When NiIr (space group P4/mmm) is calculated with MS2, the electronic DOS in a window of about ±0.4 eV centered on the Fermi energy is 1.180 states/eV per atom.
When HfTaNb2N4 (space group P-6m2) (P-6m2 order with 40% unlike pairs) is calculated with DFT (PBEsol), the electronic DOS in a window of about ±0.4 eV centered on the Fermi energy is 0.245 states/eV per atom.
We ran rSCAN on Ti3MoS2Se6 (space group P3m1) and found that its electronic DOS in a window of about ±0.4 eV centered on the Fermi energy is 0.208 states/eV per atom.
When Ta3C2Si (space group P63/mmc) is calculated with DFT (PBE), the electronic DOS in a window of about ±0.4 eV centered on the Fermi energy is 0.452 states/eV per atom.
We ran LAK on InGaSiO4 (space group C2/m) and found that its electronic DOS in a window of about ±0.4 eV centered on the Fermi energy is 0.141 states/eV per atom.
When Nb3Ru2Al7 (space group Fmmm) ((100) in-plane biaxial strain of -0.5%) is calculated with DFT (PBEsol), the electronic DOS in a window of about ±0.4 eV centered on the Fermi energy is 0.691 states/eV per atom, the E(ε) − E(0) is 0.845 meV atom⁻¹ and the average in-plane stress (tensile positive) is -1.542 GPa.
When Sb2GaN3 (space group P3m1) is calculated with DFT (r2SCAN) (remark: doubtful), the electronic DOS in a window of about ±0.4 eV centered on the Fermi energy is 0.282 states/eV per atom.
When Mg14AlGa (space group Amm2) is calculated with DFT (PBE), the electronic DOS in a window of about ±0.4 eV centered on the Fermi energy is 0.337 states/eV per atom.
When NbMo2WSe8 (space group Pmm2) ((010) in-plane biaxial strain of -1.5%) is calculated with GFN1-xTB (tight binding) (remark: doubtful: it relaxed to a cell whose proportions differ from the given one's by over 8%), the electronic DOS in a window of about ±0.4 eV centered on the Fermi energy is 0.402 states/eV per atom, the E(ε) − E(0) is 4.138 meV atom⁻¹ and the average in-plane stress (tensile positive) is -2.449 GPa.
We ran DFT (PBE) on MgFeCr4O8 (space group Imm2) (uniaxial [100] strain of +1.5%) (remark: doubtful) and found that its electronic DOS in a window of about ±0.4 eV centered on the Fermi energy is 0.212 states/eV per atom and its spin polarization around the Fermi energy is -99.12 %.
We ran DFT-LDA on Ti2C (space group Fd-3m) ((110) in-plane biaxial strain of -1.6%) and found that its electronic DOS in a window of about ±0.4 eV centered on the Fermi energy is 0.536 states/eV per atom.
When AuNiSn2 (space group R3) is calculated with DFT (PBE), the electronic DOS in a window of about ±0.4 eV centered on the Fermi energy is 0.482 states/eV per atom.
When TaRuO4 (space group P21/c) is calculated with vdW-DF-cx (remark: doubtful), the electronic DOS in a window of about ±0.4 eV centered on the Fermi energy is 0.530 states/eV per atom and the spin polarization around the Fermi energy is -45.23 %.
We ran DFT (PBEsol) on Ru5GeSi2 (space group P2/m) ((100) in-plane biaxial strain of -3%) (remark: doubtful: the average over energy may be far from the value at the Fermi level itself, and can even change the other way) and found that its electronic DOS in a window of about ±0.4 eV centered on the Fermi energy is 0.721 states/eV per atom.
When WMoB4 (space group R-3m) (-0.75% biaxial strain in the (10-10) plane) is calculated with DFT-LDA, the electronic DOS in a window of about ±0.4 eV centered on the Fermi energy is 0.276 states/eV per atom.
We ran DFT (PBEsol) on TaNbAl6 (space group C2/m) (uniaxial [001] strain of +1.6%) and found that its electronic DOS in a window of about ±0.4 eV centered on the Fermi energy is 0.172 states/eV per atom, its E(ε) − E(0) is 3.087 meV atom⁻¹ and its uniaxial stress (tension positive) is 3.994 GPa.
We ran DFT (PBEsol) on CrAu4 (space group I4/m) (spins alternating (001) planes) and found that its electronic DOS in a window of about ±0.4 eV centered on the Fermi energy is 0.394 states/eV per atom and its largest on-site spin moment is 4.062 Bohr magnetons. In the lab, CrAu4 (Au4X structure, I4/m) shows an ordered moment of 3.2 μB (for Cr, literature magnetic measurement).
We ran WC on PtNi3Ge4 (space group P21/m) and found that its electronic DOS in a window of about ±0.4 eV centered on the Fermi energy is 0.342 states/eV per atom.
When Mo4Se3Te5 (space group Pm) (uniaxial [010] strain of +1%) is calculated with rVV10 (remark: doubtful: the average over energy may be far from the value at the Fermi level itself, and can even change the other way), the electronic DOS in a window of about ±0.4 eV centered on the Fermi energy is 0.370 states/eV per atom.
When AuFeTe2 (space group P-3m1) is calculated with DFT (r2SCAN), the electronic DOS in a window of about ±0.4 eV centered on the Fermi energy is 0.680 states/eV per atom and the largest on-site spin moment is 1.972 Bohr magnetons.
When In3Na5O4 (space group I4/mmm) is calculated with DFT (PBE), the electronic DOS in a window of about ±0.4 eV centered on the Fermi energy is 0.362 states/eV per atom.
We ran DFT (PBE) on Fe (space group I4/mmm) ((001) in-plane biaxial strain of +1.6%) and found that its electronic DOS in a window of about ±0.4 eV centered on the Fermi energy is 1.393 states/eV per atom, its maximum phonon frequency at Γ (simulation cell) is 259.1 1/cm, its largest on-site spin moment is 1.590 Bohr magnetons, its E(ε) − E(0) is 8.101 meV atom⁻¹ and its average in-plane stress (tensile positive) is 7.180 GPa. Experiment gives unstrained Fe (γ, Fm-3m) an ordered moment of 0.7 μB (for Fe, neutron diffraction).
When Mn2RuPtAs2 (space group Pmn21) is calculated with DFT (r2SCAN), the electronic DOS in a window of about ±0.4 eV centered on the Fermi energy is 0.447 states/eV per atom, the spin polarization around the Fermi energy is -1.46 % and the largest on-site spin moment is 3.687 Bohr magnetons.
We ran DFT (PBEsol) on Te (space group C2/m) (remark: doubtful: the k-mesh, or the interpolation on it, may be too coarse) and found that its electronic DOS in a window of about ±0.4 eV centered on the Fermi energy is 0.450 states/eV per atom.